Calculated properties

- Ti$_{2}$GaC MAX phase, Zn substitutional on Ga (Zn$_{\mathrm{Ga}}$), 1-in-8 replacement: PBEsol electronic density of states near the Fermi level (within about 0.4 eV) 0.434 states/eV per atom
- ordered Ba$_{0.5}$Sr$_{0.5}$HfSe$_{6}$, two-dimensional structure: PET-OMat-S (machine-learned potential) ΔH$_{f}$ -0.85 eV per atom
- ordered In$_{0.75}$Ga$_{0.25}$P (space group Amm2), Al substitutional on Ga (Al$_{\mathrm{Ga}}$), 1-in-4 replacement: r2SCAN (remark: doubtful: it includes the strain energy of another functional's geometry) substitution energy -0.51 eV
- FeS (space group P4/nmm), two-dimensional structure, 1 monolayer: rev-vdW-DF2 ΔH$_{f}$ -0.54 eV per atom
- NiFe(001) (space group C2/m), slab thickness = 12.8 Å: vdW-DF-C09 (remark: doubtful: it includes the strain energy of another functional's geometry) surface energy 3.31 J/m²
- InGaAlP$_{3}$ (space group Cm): PBEsol V/N 21.8 A^3/atom
- ordered In$_{0.5}$Ga$_{0.5}$AlSe$_{0.5}$S$_{2.5}$ (space group Pm): PET-OMat-S (machine-learned potential) V/N 24.9 A^3/atom
- PtSi4 (space group P4/nbm), (101) surface, 7.3 Å film: PBEsol electronic density of states near the Fermi level (within about 0.2 eV) 0.315 states/eV per atom
- YSc$_{2}$N$_{3}$ (space group P-3m1), O substitutional on N (O$_{\mathrm{N}}$) (next to 3 Sc and 3 Y), 1-in-12 replacement: MACE-MPA-0 (machine-learned potential) substitution energy -3.39 eV
- NiO (space group P4$_{2}$/mmc), neutral vacancy on the O sublattice (V$_{\mathrm{O}}$), 32-atom host supercell: LDA calculated highest occupied to lowest unoccupied eigenvalue gap 0.000 eV
- ordered Zr$_{0.5}$Ti$_{0.5}$Si$_{0.5}$Ge$_{0.5}$(001) (space group P2$_{1}$/m), slab thickness = 13.6 Å: PET-OMat-S (machine-learned potential) surface energy 2.18 J/m²
- ZrPtSi(010) (space group Pnma), slab thickness = 3.9 Å: AM05 WF 4.12 eV
- hexagonal GeO$_{2}$(0001), slab thickness = 9.5 Å: PBEsol surface energy 0.63 J/m²
- ordered Hf$_{0.5}$Zr$_{0.25}$Ti$_{0.25}$N (space group P2/m): PW91 electronic density of states near the Fermi level (within about 0.4 eV) 0.375 states/eV per atom
- W$_{2}$Ta (space group P-3m1), Re substitutional on Ta (Re$_{\mathrm{Ta}}$), 1-in-9 replacement: PBE (remark: doubtful) electronic density of states near the Fermi level (within about 0.4 eV) 0.437 states/eV per atom
- HfTe$_{2}$ (space group P-3m1), neutral vacancy on the Hf sublattice (V$_{\mathrm{Hf}}$), supercell size: 27 atoms, chemical potential limit: Hf-rich: LDA (remark: doubtful: it includes the strain energy of another functional's geometry) formation energy E$_{f}$ 4.12 eV
- ordered AlP$_{0.5}$Sb$_{0.5}$ (space group Pmm2): PBE calculated band gap E$_{g}$ 0.34 eV
- ordered Zn$_{0.5}$Cd$_{0.5}$Se$_{0.5}$S$_{0.5}$ (space group Pm): PBEsol V/N 23.5 A^3/atom
- LaLuO$_{3}$(11-20) (space group P3m1), slab thickness = 7.5 Å: HSE06@PBE calculated band gap E$_{g}$ 4.35 eV; vs expt.: bulk LaLuO3 (perovskite, Pnma): optical gap 5.6 eV
- ZnSiCS (space group R3m), (11-20) surface, 6.6 Å film: PBE+D3(BJ) VBM depth below vacuum 4.87 eV
- C54 TiGe$_{2}$(100), slab thickness = 5.0 Å: BLYP WF 3.45 eV
- CuP2 (space group P21/c), neutral P vacancy (4-fold site), 24-atom cell, P-rich: RPBE (remark: doubtful: it includes the strain energy of another functional's geometry) formation energy E$_{f}$ 1.87 eV
- ordered HgS$_{0.5}$Se$_{0.5}$ (space group P3m1), I substitutional on Se (I$_{\mathrm{Se}}$), 1-in-9 replacement: PBEsol substitution energy -0.01 eV
- low cristobalite (SiO$_{2}$): PBE V/N 15.2 A^3/atom; vs expt.: volume 14.27 Å³/atom (296 K, diffraction)
- PdNb$_{2}$S$_{3}$Se$_{3}$ (space group Cm): r2SCAN+D3(BJ) a-axis length 12.22 angstrom, b-axis length 3.314 angstrom, lattice parameter c 10.05 angstrom, density 5.621 g/cm3, average distance from each atom to its closest neighbor 2.440 angstrom, cell angle beta (conventional cell) 114.9 °
- ordered Sc$_{0.5}$In$_{0.5}$N(001) (space group I4$_{1}$/amd), slab thickness = 9.1 Å: PBEsol average distance from each atom to its closest neighbor 2.209 angstrom, slab thickness between the outermost nuclei 6.892 angstrom, separation of the closest pair of atoms 2.113 angstrom
- Ta2W2Mo (space group R3m): PBEsol a-axis length 4.518 angstrom, lattice parameter c 13.79 angstrom
- AlBN$_{2}$ (space group Cm), neutral vacancy on the B sublattice (V$_{\mathrm{B}}$) (site 2 of 3), 36-atom host supercell: PBE+D3(BJ) mean radial shift ⟨Δr⟩ of the defect's first neighbours (negative if inward) 0.231 angstrom, displacement d$_{max}$ of the most displaced host atom 0.318 angstrom
- BaCo$_{2}$As$_{2}$(101) (space group I4/mmm), slab thickness = 7.3 Å: r2SCAN+rVV10 (remark: doubtful) magnetic moment 0.13 μB per atom
- alpha-SnO (space group P4/nmm): PBE+D3(BJ) ΔH$_{f}$ -1.31 eV per atom; vs expt.: formation enthalpy -286 kJ/mol (tetragonal)
- Y$_{3}$ScGaInN$_{6}$ (space group Cm): PET-MAD-S 1.6 (machine-learned potential) (remark: doubtful: the cell and its end members may not have kept one structure) alloy formation enthalpy from the Cm parent compounds Y$_{3}$Sc$_{2}$InN$_{6}$ and Y$_{3}$Ga$_{2}$InN$_{6}$ 8.177 meV per atom
- PdNi (space group R-3m), (11-20) surface, 5.3 Å film: PBEsol WF 4.80 eV